First-principles data

With DD-RSH-CAM, we obtain for GaAl2P2Sb in I-4m2 a calculated smallest direct gap of 1.775 eV.
With HSE03, we obtain for BeCdSSe in Pmm2 a calculated smallest direct gap of 2.325 eV.
With HSE06, we obtain for InGaAl2Sb4 in P-4m2 (at 3 GPa) a calculated smallest direct gap of 1.402 eV.
Measurements on BeO (P63mc) find a band gap of 10.59 eV (ground-state structure, not zinc-blende). With HSE06, we obtain for BeO in P63/m a calculated smallest direct gap of 8.250 eV.
With evGW@r²SCAN, we obtain for ordered In0.4Al0.6N in R3m (at 15 GPa) a calculated smallest direct gap of 2.631 eV.
With HSE06, we obtain for GePtO4 in I41md a calculated smallest direct gap of 2.886 eV.
Calculations on Te2Se in P63mc (at 3 GPa) with HSE06+D3(BJ) yield a calculated smallest direct gap of 0.588 eV.
As measured, unstrained LuVO4 (I41/amd) has a band gap of 3.87 eV (luminescence excitation spectra). With r²SCAN+rVV10+SOC, we obtain for scheelite-type LuVO4 in I41/a (+1.5% shear strain between [100] and [001]) a calculated smallest direct gap of 2.921 eV.
With evGW@r²SCAN, we obtain for beta-SeO2 in Pmc21 (ε_biax = +1.6% in the (001) plane) a calculated smallest direct gap of 6.442 eV.
With TPSS, we obtain for ordered GaP0.8Sb0.2 in I-4m2 a calculated smallest direct gap of 0.828 eV.
With SOGGA, we obtain for Tl2ZrF6 in P-3m1 (at 5 GPa) a calculated smallest direct gap of 4.769 eV.
With PBEsol, we obtain for Cs4AuHCl2 in P2/m a calculated smallest direct gap of 2.352 eV.
Calculations on KHI2 in I4/mcm with HSE06 yield a calculated smallest direct gap of 4.768 eV.
Experiment gives LiO (P63/mmc) an optical gap of 3.0 eV (powder, 295 K, UV/Vis diffuse reflectance). Calculations on LiO in P-6m2 with optB88-vdW yield a calculated smallest direct gap of 2.492 eV.
Calculations on AgCNS in R3m (+1.5% uniaxial strain along [1-100], other dimensions held) with HSE06 yield a calculated smallest direct gap of 3.784 eV.
Calculations on ZrTiSnS6 in P3m1 ([11-20] axis strained uniaxially by +2%) with HSE06+D3(BJ) yield a calculated smallest direct gap of 1.085 eV, an energy relative to the unstrained cell of 3.510 meV/atom and a uniaxial stress, positive in tension of 2.707 GPa.